Calculated properties

Q: What does r²SCAN give for Fe<sub>3</sub>GeN (I4/mcm)?
A: The maximum local moment m<sub>max</sub> is 2.54 μ_B, the saturation magnetization is 0.00 T, the absolute spin polarisation at the Fermi level is 0.0 % and the energy gain of the FM state over the most stable alternative spin configuration is -2 meV per magnetic atom.

Task: estimate the r²SCAN+rVV10 result for the thallium copper oxide Tl<sub>2</sub>Cu<sub>3</sub>O<sub>4</sub> (C2/m).
Answer: ρ<sub>calc</sub> 7.65 g/cm³, E<sub>compound</sub> − E<sub>competing</sub> phases 72 meV atom⁻¹ and cohesion energy 3.86 eV atom⁻¹

Q: What does r²SCAN+rVV10 give for InI2 (Pnna)?
A: The E<sub>form</sub> is -0.58 eV atom⁻¹.

Task: estimate the r²SCAN+rVV10 result for the thallium silver cadmium sulfide TlAgCd<sub>2</sub>S<sub>4</sub> (I-4).
Answer: E<sub>form</sub> -0.48 eV atom⁻¹

Q: What does r²SCAN give for intermetallic CsLi<sub>2</sub>Mn<sub>3</sub>Sn<sub>3</sub> (Cmmm)?
A: The net spin moment is 0.55 μB/atom.

Q: What does PBE give for AuIrF7 (Imma)?
A: The ρ<sub>calc</sub> is 4.67 g/cm³, the E<sub>compound</sub> − E<sub>competing</sub> phases is 37 meV atom⁻¹, the cohesion energy is 3.34 eV atom⁻¹ and the density of states at the Fermi level is 0.22 per eV per atom.

Q: What does PBE give for the barium bismuth sulfide BaBi<sub>2</sub>S<sub>4</sub> (Cmc2<sub>1</sub>)?
A: The mean atomic volume is 28.1 Å^3/atom.

Q: What does HSE06+D3 give for the lead palladium chloride Pb<sub>2</sub>PdCl<sub>6</sub> (P2<sub>1</sub>/c)?
A: The E<sub>form</sub> is -1.11 eV atom⁻¹.

Task: estimate the r²SCAN result for SrNi2P2 (I4/mmm).
Answer: bulk elastic modulus 81 GPa

Task: estimate the r²SCAN+U result for the iron vanadium molybdenum oxide Fe<sub>3</sub>V<sub>3</sub>Mo<sub>2</sub>O<sub>18</sub> (P3).
Answer: mean atomic volume 18.3 Å^3/atom

Q: What does HSE06 give for K2NiF4-type Cs<sub>2</sub>CdCl<sub>4</sub> (I4/mmm)?
A: The calculated band gap E<sub>g</sub> is 4.55 eV.
When Cs2CdCl4 (Ruddlesden-Popper n=1, I4/mmm) is measured, the optical gap is 4.91 eV (nanostructure, 11 nm, diffuse reflectance UV-vis).

Q: What does PBE give for the tungsten molybdenum rhenium carbide W<sub>3</sub>Mo<sub>2</sub>Re<sub>2</sub>C<sub>7</sub> (C2)?
A: The ρ<sub>calc</sub> is 13.77 g/cm³, the E<sub>compound</sub> − E<sub>competing</sub> phases is 18 meV atom⁻¹, the cohesion energy is 7.84 eV atom⁻¹ and the density of states at the Fermi level is 0.19 per eV per atom.

Q: What does r²SCAN+rVV10 give for KSrCl3 (R3c)?
A: The ρ<sub>calc</sub> is 2.38 g/cm³, the E<sub>compound</sub> − E<sub>competing</sub> phases is 54 meV atom⁻¹ and the cohesion energy is 3.99 eV atom⁻¹.

Task: estimate the PBE result for the chromium tantalum oxide CrTa<sub>3</sub>O<sub>6</sub> (P6<sub>3</sub>/mcm).
Answer: ρ<sub>calc</sub> 9.92 g/cm³, E<sub>compound</sub> − E<sub>competing</sub> phases 203 meV atom⁻¹, cohesion energy 6.93 eV atom⁻¹ and density of states at the Fermi level 0.04 per eV per atom

Q: What does AFQMC on cohesion (against r²SCAN) give for TlBH<sub>4</sub> (F-43m)?
A: The auxiliary-field quantum Monte Carlo correction to the cohesive energy is 0.02 eV atom⁻¹.

Task: estimate the PBEsol+DMFT at 600 K with a fixed double counting result for intermetallic Mn<sub>2</sub>Cu<sub>3</sub>Al (P6<sub>3</sub>/mmc) (double counting: fixed, kelvin: 600).
Answer: magnetic-ion contribution to the states at the poorer edge of the DMFT gap (0 if there is no gap or a wide band sets it) 0.0 %

Q: What does r²SCAN+U give for Fe4F13 (C2/m)?
A: The ρ<sub>calc</sub> is 3.59 g/cm³ and the E<sub>compound</sub> − E<sub>competing</sub> phases is 60 meV atom⁻¹.

Task: estimate the r²SCAN result for RaBa<sub>2</sub>Lu<sub>2</sub>UO<sub>9</sub> (P-3m1).
Answer: net spin moment 0.00 μB/atom

Q: What does r²SCAN+U give for double perovskite Pb₂MnWO₆ (Pnma, #62)?
A: The mean atomic volume is 13.8 Å^3/atom.

Task: estimate the r²SCAN result for the bismuth molybdenum oxide Bi<sub>2</sub>MoO<sub>6</sub> (I-42m).
Answer: net spin moment 0.00 μB/atom

Task: estimate the r²SCAN+U result for LaMnO3 (C2/c).
Answer: net spin moment 0.80 μB/atom

Q: What does r²SCAN+rVV10 give for CmWO<sub>3</sub>N (Cc)?
A: The ρ<sub>calc</sub> is 10.29 g/cm³, the E<sub>compound</sub> − E<sub>competing</sub> phases is 27 meV atom⁻¹ and the cohesion energy is 6.80 eV atom⁻¹.

Task: estimate the r²SCAN result for the cobalt palladium sulfide Co<sub>8</sub>PdS<sub>8</sub> (Fm-3m).
Answer: calculated band gap E<sub>g</sub> 0.00 eV

Q: What does HSE06 give for the iron rhodium fluoride FeRhF<sub>6</sub> (R-3)?
A: The HSE06 band gap is 3.07 eV.